With r2SCAN+D4, we obtain for Sb4Br3 (space group P-3) a heat of formation of -0.34 eV/atom.
Calculations on ThAu2P2 (space group I41/amd) with r2SCAN yield a heat of formation of -0.73 eV/atom.
With r2SCAN+D4, we obtain for La2GeBr2 (space group P-3m1) a heat of formation of -1.75 eV/atom.
With r2SCAN, we obtain for Pb2ZnWO6 (space group R3) a heat of formation of -1.79 eV/atom.
With r2SCAN+rVV10, we obtain for rubidium tellurite (space group C2/m) a heat of formation of -1.64 eV/atom.
With r2SCAN, we obtain for Cs4Na3NbAs4 (space group P-42m) a heat of formation of -0.67 eV/atom.
With r2SCAN+rVV10, we obtain for La2RhSn4 (space group Amm2) a heat of formation of -0.81 eV/atom.
With LDA, we obtain for Mg2ZrS4 (space group Cmmm) a heat of formation of -1.53 eV/atom.
With r2SCAN, we obtain for LiHoIn2 (space group Fm-3m) a heat of formation of -0.48 eV/atom.
Measurements on Li2Ca (P63/mmc) find a formation enthalpy of -8.1 kJ/mol (by solution calorimetry). Calculations on Li2Ca (space group Fd-3m) with r2SCAN yield a heat of formation of -0.02 eV/atom.
With r2SCAN, we obtain for barium perrhenate (space group P-3m1) a heat of formation of -2.17 eV/atom.
With r2SCAN+rVV10, we obtain for Lu(OH)2Cl (space group P2_1/m) a heat of formation of -2.32 eV/atom.